Calculated properties

compound & symmetry & system & experiment & theory & remark & result \\
\hline
Zr3RuO & Cmcm & dilute Ga solute & - & DFT (r2SCAN) & it replaces Ru & solution energy E_sol at solute saturation 0.21 eV; ΔV 1.2 Å³ per solute atom \\
Mg2ZnSe2S & Cmc21 & Er on Zn's site & - & r2SCAN with HSE06 band edges & further charges may be stable & N_unpaired (excluding 4f, q = +1) 0.00; N_unpaired (excluding 4f, q = 0) 1 \\
Cu6Zn3As4S12 & R3 & Zn on Cu's site, site 9b at 0.04 0.59 0 & - & hybrid DFT (HSE06) & - & trap level Et − Ev (1-/1+) 1.01 eV; trap depth Ec − Et (1-/1+) 0.62 eV \\
BiInO3 & Pna21 & interstitial H & - & DD-RSH-CAM & - & trap level Et − Ev (1-/1+) 3.65 eV; trap depth Ec − Et (1-/1+) 1.15 eV \\
MgCdTeSe & R3m & V_{Cd} defect & - & r2SCAN+rVV10 with HSE06 band edges & further charges may be stable & no. of unpaired e⁻ (charge -1) 1; no. of unpaired e⁻ (charge -2) 0.00 \\
ScVO2(SeO3)2 & P21/c & Sc on V's site & - & r2SCAN with HSE06 band edges & further charges may be stable & trap level Et − Ev (2-/0) 2.54 eV; trap depth Ec − Et (2-/0) 1.41 eV; trap level Et − Ev (3-/2-) 3.46 eV; trap depth Ec − Et (3-/2-) 0.50 eV \\
LaCr4Al8 & I4/mmm & (100) surface, ending in LaAl4 over Al & - & DFT (r2SCAN) & - & vacuum work function 3.98 eV \\
CuBi(0 0 1) surface & Pmma & Bi termination above Bi and Cu & - & r2SCAN+rVV10 & - & outward relaxation of surface Bi atoms relative to the slab center -0.02 Å \\
ScFe₄Al(1 0 0) surface & F4̄3m & a half layer of Sc termination above 2 Fe & - & DFT (r2SCAN) & - & E_surf 2.12 J/m² \\
diindium pentatelluride(I) & - & (0 0 1) surface plane, Te termination above Te and In, from the bulk band edges & - & hybrid DFT (HSE06) & - & E_vac − E_VBM 5.30 eV \\
TcP3 & Pnma & (201) surface, ending in P over P, P and P & - & DFT (r2SCAN) & - & E_surf 1.63 J/m² \\
NbMnP & Pnma & - & - & DFT (r2SCAN) & - & average volume per atom 13.5 Å³/atom \\
CoSO4 & Cmcm & - & formation enthalpy = -888 kJ/mol (powder, 298.15 K, calorimetry) & r2SCAN+U & - & ΔEf -1.55 eV/atom \\
Tl₃Pm₂ErTe₆ & C2/m & - & - & r2SCAN+rVV10 & 4f levels left out & computed Eg^dir 1.43 eV; computed band gap including spin-orbit coupling 0.60 eV; computed minimum direct band gap with spin-orbit coupling 1.22 eV \\
Ba2VN3 & Cmce & La on Ba's site, site 8f at 0 0.14 0.58, in the growth that favours it most & - & r2SCAN with HSE06 band edges & further charges may be stable & ΔHf (EF = E_VBM + Eg/2) -1.19 eV \\
ZnTi₀.₆₂₅Ge₀.₃₇₅O₃ & R3̄ & random-alloy phase & - & DFT (r2SCAN) & - & heat of mixing 14.1 meV/atom; alloy interaction parameter 0.302 eV per shared site; calculated density 5.59 g/cm³; excess volume relative to Vegard's law 0.1 % \\